First-principles data

AsBi3Se3Te3 (space group R3m) by HSE06+D3(BJ) → theoretical smallest direct gap 0.818 eV
OsPSb (space group Pmn21) by PBEsol → theoretical smallest direct gap 0.975 eV
MgSSeZn (space group P63mc), pressure: 4 GPa by PBEsol → theoretical smallest direct gap 2.146 eV
Ba2PbF6 (space group Immm) by PBE0 → theoretical smallest direct gap 7.503 eV
Pb4SSe2Te (space group P2/m), -1.6% equibiaxial strain in (001) by HISS+SOC (remark: doubtful: the gap is so narrow that the bands may be crossed or inverted) → theoretical smallest direct gap 0.159 eV
AlAs2B2P (space group Imm2), pressure: 15 GPa by optB88-vdW → theoretical smallest direct gap 1.260 eV
GeS2Sr (space group R-3m) by evGW0@r²SCAN → theoretical smallest direct gap 2.477 eV
AgCd2InS4 (space group I-42m), pressure: 6 GPa by HSE06 → theoretical smallest direct gap 1.893 eV
zirconium titanate (space group C2), +1.5% equibiaxial strain in (001) by PBEsol → theoretical smallest direct gap 3.153 eV; vs measured: unstrained ZrTiO4 (alloy, Pbcn): band gap = 3.65 eV (diffuse reflectance at room temperature)
AgI2Rb3 (space group Immm) by HSE06 → theoretical smallest direct gap 2.544 eV
silicon (space group P21/m), pressure: 4 GPa by r²SCAN0 → theoretical smallest direct gap 1.540 eV; vs measured: Si (phase not stated) at ambient pressure: smallest direct gap = 3.4 eV (4 K)
Cd2Cl2F4InTl (space group I4mm), pressure: 4 GPa by HSE06 → theoretical smallest direct gap 3.300 eV